Calculated properties

| crystal | space group | system | functional | result | measured |
|---|---|---|---|---|---|
| S4 Ti1 Zr1 | P3m1 | - | DFT-LDA | volume 19.6 Å³/atom | - |
| Re1 Se8 W3 | P6̄m2 | +1.6% uniaxial strain along [11-20], other dimensions held | PBE+D3(BJ) | nearest-neighbor distance averaged over all atoms 2.529 angstrom; shortest Se–neighbor distance in the first coordination shell 2.518 angstrom; distance from selenium to the furthest atom in its first coordination sphere 2.543 angstrom | - |
| MnP-type PdSi | - | - | revTPSS | DOS near E_F (about ±0.4 eV) 0.274 states/eV per atom | - |
| cubic SrTiO₃ | Pm3̄m | -0.8% uniaxial strain along [110] | DFT-LDA | ΔE vs. the undeformed cell 0.719 meV per atom; applied uniaxial stress (σ > 0 for tension) -2.514 GPa | - |
| C36 Laves phase NbCo₂ | - | - | PET-OMat-S (machine-learned potential) | volume 12.7 Å³/atom | NbCo2 (Fd-3m): volume 12.95 Å³/atom (diffraction) |
| Co4 Cu3 Fe1 Mn4 Ni4 | I4mm | at 5 GPa | r2SCAN meta-GGA | DOS near E_F (about ±0.4 eV) 0.685 states/eV per atom; spin polarisation near the Fermi level -36.33 %; maximum local spin moment 3.295 Bohr magnetons | - |
| Al1 As3 Ga5 P3 | Pm | +3.6% biaxial strain in the (010) plane, other dimensions held | GFN1-xTB (tight binding) | ΔE vs. the undeformed cell 25.78 meV per atom; average in-plane stress (σ_xx + σ_yy)/2 (tensile > 0) 4.612 GPa | - |
| Si4 Ta1 V1 | P2 | +1% biaxial strain in the (100) plane | r2SCAN meta-GGA | DOS near E_F (about ±0.4 eV) 0.367 states/eV per atom | - |